Within r2SCAN meta-GGA, WReO6 [P4/mmm] (at 3 gigapascals) is found to have a D(EF) of 0.166 states/eV per atom.
Within DFT-LDA, Sn2GeSi5 [Pm] is found to have a V/N of 23 Å³ per atom.
Within GGA-PBEsol, Sr2FeNbO6 [P4/mmm] is found to have a magnetic moment of 0.4 μB per atom.
Zn2SeTe [P-4m2] (+1% (100) biaxial strain, out-of-plane dimension fixed) was studied in PBE0, where its computed direct gap Eg,dir equals 2.541 eV. Experiment gives unstrained ZnSe0.5Te0.5 (alloy, F-43m) a band gap of 2.12 eV.
Within PBE+U, SrBiMnO4 [C2] is found to have a magnetic moment of 0.6 μB per atom.
Within GGA-PBEsol, SrZr3O6 [R32] is found to have a V/N of 13 Å³ per atom.
A 2D slab of WMoSe4 (+3.6% in-plane uniaxial strain perpendicular to the shortest lattice vector, other dimensions fixed) was studied in LAK, where its electron affinity χ equals 3.9 eV.
AsSbSeTe2 [C2/m] was studied in PBE+D3(BJ), where its V/N equals 28 Å³ per atom.
K2Au2GeSe4 [Fddd] was studied in HSEsol, where its computed band gap equals 2.1 eV.
h-BN [P63/mmc] (-3% biaxial strain in the (0001) plane, other dimensions held) was studied in HSE06@PBE, where its computed band gap equals 5.1 eV. As measured, unstrained BN (hexagonal layered, P63/mmc) has a band gap of 6.08 eV (two-photon excitation spectroscopy).
Within MACE-MPA-0 (machine-learned potential), InAl4AsSb4 [R3m] (remark: without LO-TO splitting) is found to have an ω_max(Γ) of 312 cm-1.
Ba2MgCl4I2 [I4/mmm] (at 2 gigapascals) was studied in GGA-PBEsol, where its volume change equals -7.346 %.
Within GGA-PBEsol, CoCuAl [F-43m] is found to have a C44 of 13.61 GPa, a free-carrier plasma energy averaged over all directions of 4.186 eV, a (ρλ)_avg over directions of 10.55 10⁻¹⁶ Ω m², a VRH Poisson's ratio of 0.460, a vL (polycrystal) of 5.077 km s⁻¹ and a transverse acoustic velocity vT in polycrystalline form of 1.377 km s⁻¹.
Within GGA-PBEsol, Sr2TiSnO6 [I4/m] is found to have a computed direct gap Eg,dir of 3.102 eV.
Within GFN1-xTB (tight binding), CuPt-ordered Ga2PAs is found to have a bulk modulus of 63 GPa.
HfSnS2Se2 [P2/m] was studied in PBE+D3(BJ), where its V/N equals 24 Å³ per atom.
stannite-type Cu2HgSnS4 was studied in GGA-PBEsol, where its temperature of fusion (T_fus) equals 850.2 K. As measured, Cu2HgSnS4 (I-42m) has a melting point of 849 °C (tetragonal, congruent).
Sn3C6Si [R3m] was studied in rSCAN, where its computed band gap equals 0.0 eV.
Within GGA-PBE, InScO3 [C2/m] ((010) biaxial strain, ε = +3%) is found to have an effective mass of electrons of 0.42 m0.
MnFeNi4Pd2 [P-4m2] was studied in PET-OMat-S (machine-learned potential), where its lowest optical phonon frequency at Γ (imaginary shown as negative) equals 112.8 cm-1.
Within PET-OMAD-S (machine-learned potential), tin carbide [F-43m] (in the unit cell of WC) (remark: without LO-TO splitting) is found to have an ω_max(Γ) of 737 cm-1.
CdZn3O4 [P-43m] was studied in DFT-LDA, where its bulk modulus equals 151 GPa.
Within r2SCAN meta-GGA, Ag2CdHgAs2S6 [P1] is found to have an effective mass of electrons of 0.52 m0.
delafossite copper indium oxide was studied in MACE-MPA-0+D3(BJ) (machine-learned potential), where its C44 equals 12.78 GPa.
MoSi2-type Hf2Cu ((001) biaxial strain, ε = -0.8%) was studied in LDA+SOC, where its density of states within about 0.2 eV of the Fermi energy equals 0.514 states/eV per atom and its avg. Fermi velocity vF equals 3.943 10⁵ m/s.
Within GGA-PBEsol, Hf2GeSiO8 [I-4m2] is found to have a ρ_calc of 7.300 g/cc, a mean nearest-neighbor separation of 1.759 Å, an a-axis lattice constant of 6.610 Å and a cell parameter along the c axis of 6.098 Å.
Within HSE06 hybrid DFT, Pb2ZrTiO6 [R3m] (remark: doubtful: the step to a band edge, which was taken from another method's bands, may not hold here) is found to have a computed band gap of 4.1 eV.
NbWTe4 [P-6m2] (-1% biaxial strain in the (0001) plane) was studied in rev-vdW-DF2, where its density of states within about 0.2 eV of the Fermi energy equals 0.609 states/eV per atom, its strain energy per atom equals 2.538 meV atom⁻¹ and its mean in-plane stress (negative in compression) equals -1.386 GPa.
Within PBE+U, EuCu10P4 [C2/m] is found to have a magnetic moment of 0.5 μB per atom.
InCrO3 [R3c] was studied in HSE06 hybrid DFT, where its largest on-site spin moment equals 2.920 μ_B. As measured, InCrO3 (Pnma) has an ordered moment of 2.5 μB (for Cr, at 1.5 K, by neutron diffraction, on a polycrystal).
Within GGA-PBEsol, CdZn5S6 [R3m] (+1% uniaxial strain along [0001]) is found to have a V/N of 20 Å³ per atom.
Within GGA-PBEsol, Pd4SiGe3 [Pm] (on the lattice of Ni4SiGe3) is found to have a density of states within about 0.2 eV of the Fermi energy of 0.234 states/eV per atom.